DD-RSH-CAM run on ZnO2 (space group Pa-3), Mg atom occupying a Zn lattice site, 12.5% Mg substitution finished: calculated widest gap near the Fermi level = 6.852 eV, calculated gap between filled and empty levels = 6.852 eV; vs experiment: ZnO2 (Pa-3): band gap 4.5 eV (nanostructure, optical measurement)
r²SCAN run on Mg2Cd2ZnTe5 (space group Cm), neutral Cd vacancy (site 2 of 2), 40-atom cell finished: calculated widest gap near the Fermi level = 1.580 eV, calculated gap between filled and empty levels = 0.000 eV
HSE06 run on brownmillerite Ca2Al2O5, Hg atom occupying an Al lattice site (4-fold site), sublattice concentration 1/8 (remark: doubtful: the moment doesn't fit the electron count, so bands are partly filled on this k-mesh) finished: calculated widest gap near the Fermi level = 4.427 eV, calculated gap between filled and empty levels = 0.000 eV, net spin moment of the cell = 0.501 μB, largest spin moment on one atom = 0.146 μB
HSEsol run on alpha-NiMoO4 (space group C2/m) finished: calculated widest gap near the Fermi level = 4.090 eV, calculated gap between filled and empty levels = 4.090 eV, largest spin moment on one atom = 1.736 μB; vs experiment: band gap 2.2 eV, ordered moment 1.62 μB (for Ni, 1.5 K, neutron powder diffraction)
r²SCANh run on Sb2STe2 (space group Cm) (remark: doubtful) finished: calculated widest gap near the Fermi level = 0.267 eV, calculated gap between filled and empty levels = 0.267 eV
HSE06 run on CsGaS3 (space group P21/c), Ge substituting for Ga, 1 in 8 finished: calculated widest gap near the Fermi level = 1.502 eV, calculated gap between filled and empty levels = 1.099 eV, net spin moment of the cell = 1 μB, largest spin moment on one atom = 0.184 μB; vs experiment: CsGaS3 (P21/c): optical gap 2.78 eV (at an unstated temperature, by diffuse reflectance spectroscopy, on a powder)
DD-r²SCANH run on AlN (space group Fm-3m), Se substituting for Al, 1 in 27 finished: calculated widest gap near the Fermi level = 3.308 eV, calculated gap between filled and empty levels = 0.000 eV, net spin moment of the cell = 1 μB, largest spin moment on one atom = 0.436 μB; vs experiment: undoped AlN (2H, P63mc): band gap 6.2 eV (direct)
HSE06 run on Cd4Hg3S6Se (space group P1), P substituting for S (site 6 of 6), 1 in 12 finished: calculated widest gap near the Fermi level = 0.983 eV, calculated gap between filled and empty levels = 0.000 eV
vdW-DF run on SrLaAgSTe2 (space group Cmcm), As substituting for Te, 1 in 12 (remark: doubtful: a missing or small moment may come from starting with too little spin, or none) finished: calculated widest gap near the Fermi level = 1.052 eV
MS1 run on Mg2SiO4 (space group Fd-3m), Pt substituting for Mg, 1 in 16 (remark: doubtful) finished: calculated widest gap near the Fermi level = 1.589 eV; vs experiment: undoped Mg2SiO4 (forsterite, Pnma): band gap 8.7 eV (300 K, normal-incidence specular reflectance)
r²SCAN+rVV10 run on BeZnSe2 (space group P-4m2), S atom occupying a Se lattice site, sublattice concentration 1/16 finished: calculated widest gap near the Fermi level = 3.002 eV, calculated gap between filled and empty levels = 3.002 eV
GGA-PBEsol run on NaAg3ZrSe4 (space group P-43m), neutral Se vacancy, cell size N_atoms = 36 finished: calculated widest gap near the Fermi level = 1.552 eV, calculated gap between filled and empty levels = 1.552 eV
r²SCAN50 run on Hg2Zn3Se4Te (space group R3m), neutral Zn-on-Te antisite, cell size N_atoms = 40 finished: calculated widest gap near the Fermi level = 1.254 eV, calculated gap between filled and empty levels = 0.598 eV
BLYP run on Al7As2Sb5 (space group P1) finished: calculated widest gap near the Fermi level = 0.411 eV, calculated gap between filled and empty levels = 0.411 eV
HSE06 run on CsNa2SbSe4 (space group I-42m) finished: calculated widest gap near the Fermi level = 2.712 eV, calculated gap between filled and empty levels = 2.712 eV
HSE06 run on In2Al4PAs5 (space group Cm), Se atom occupying an As lattice site (site 3 of 5), sublattice concentration 1/15 finished: calculated widest gap near the Fermi level = 1.856 eV, calculated gap between filled and empty levels = 0.000 eV